Computed values

* hafnium germanate in Cmmm: GGA-PBEsol (remark: without LO-TO splitting) ω_max(Γ) 800 cm⁻¹
* Al3 B1 Ga2 P6 in P3m1: PET-OMAD-S (machine-learned potential) arithmetic mean of the Voigt and Reuss shear moduli 44.33 GPa, Young's modulus E in the Hill approximation 113.6 GPa, elastic stiffness coefficient c11 142.7 GPa, elastic stiffness coefficient c12 60.62 GPa, elastic stiffness coefficient c13 45.58 GPa, elastic stiffness coefficient c33 194.7 GPa
* Ti2NbVO8 in Cm: PET-OMat-S+D3(BJ) (machine-learned potential) (remark: without LO-TO splitting) ω_max(Γ) 856 cm⁻¹
* lanthanum scandate in P3m1: rSCAN calculated Eg^dir 4.052 eV [experiment: LaScO3 (Pnma): band gap = 6.0 eV (onset of optical conductivity)]
* chromia in R3̄c, under biaxial strain of -0.5% in the (0001) plane: GGA-PBEsol magnetization M 0.00 μ_B/atom
* HfTiO4 in P4/nbm: GGA-PBEsol lattice constant a 5.028 angstrom, c-axis length 4.854 angstrom, density 7.859 g/cc, mean nearest-neighbour distance 1.916 angstrom, shortest Ti–neighbor distance in the first coordination shell 1.865 angstrom, maximum first-shell Ti–neighbour separation r_max 1.865 angstrom [experiment: HfTiO4 (Pbcn): density = 7.21 g/cm³]
* tellurium in Pm3̄m, under biaxial strain of -1.2% in the (001) plane: DFT-LDA mean carrier speed at the Fermi energy 15.64 10⁵ m/s
* S3 Se1 Ta1 W1 in P3m1: GGA-PBE DOS near EF (about ±0.2 eV) 0.427 states/eV per atom
* Li5AuCl6 in C2/m, on the lattice of Li5AgCl6: DFT-LDA calculated band gap Eg 2.43 eV
* Ge1 P2 Si1 in Cm, ε_biax = +4.5% in the (010) plane, all other strains zero: WC DOS near EF (about ±0.2 eV) 0.212 states/eV per atom, mean carrier speed at the Fermi energy 11.89 10⁵ m/s
* nickeline (nickel arsenide) in P6₃/mmc, ε_biax = -3% in the (0001) plane, all other strains zero: GGA-PBE DOS near EF (about ±0.2 eV) 0.509 states/eV per atom, energy difference ΔE with respect to the unstrained lattice 26.57 meV atom⁻¹, mean in-plane stress σ∥ (positive = tensile) -10.76 GPa
* hexagonal magnesium diboride, uniaxial strain ε = +1.5% along [11̄00]: r2SCAN meta-GGA (remark: without LO-TO splitting) ω_max(Γ) 706 cm⁻¹
* Ag2 Ca1 Cl2 H2 in P4/mmm: r²SCAN+rVV10 cell volume per atom 20.6 Å³ per atom
* Hg5 S3 Se2 in I4̄m2: GGA-PBEsol cell volume per atom 26.9 Å³ per atom
* Nb1 Te4 W1, two-dimensional structure, +2% uniaxial strain along the shortest lattice vector: DFT-LDA lattice constant a 3.582 angstrom, lattice parameter b 6.054 angstrom, mean nearest-neighbour distance 2.718 angstrom, vertical distance between the top and bottom atoms 3.802 angstrom, shortest W–neighbor distance in the first coordination shell 2.691 angstrom, maximum first-shell W–neighbour separation r_max 2.735 angstrom
* Cl1 H2 Na2 Sb1 in Pm: GGA-PBE cell volume per atom 23.4 Å³ per atom
* Pt3Fe in C2/m: GGA-PBE (remark: not the ground state) calculated band gap Eg 0.00 eV
* zinc silicon phosphide in I4̄2d, fixed ZnGeP₂ cell: CHGNet 0.3.0 (machine-learned potential) bulk modulus K 38 GPa [experiment: unstrained ZnSiP2 (I-42d): bulk modulus = 97.5 GPa (powder)]
* Cd2 Cl3 P3 Zr2 in C2/m: PBE+D3(BJ) me* 0.78 mₑ
* Ga2S2Se in P-3m1, at 2 GPa: PBE+D3(BJ) DOS near EF (about ±0.2 eV) 0.410 states/eV per atom
* C2 Ta1 Zr1 in R3̄m: GGA-PBE cell volume per atom 12.1 Å³ per atom
* Ag1 Li1 P2 Se6 in C2: SCAN (remark: doubtful: it includes the strain energy of another functional's geometry) ΔEf -0.27 eV per atom
* germanium selenide, two-dimensional structure, under an in-plane biaxial strain of -2%: GGA-PBEsol EA 3.37 eV
* zirconium disulfide in P4₂/nmc: GGA-PBEsol (remark: doubtful) orientationally averaged effective hole mass (harmonic average) 0.349 mₑ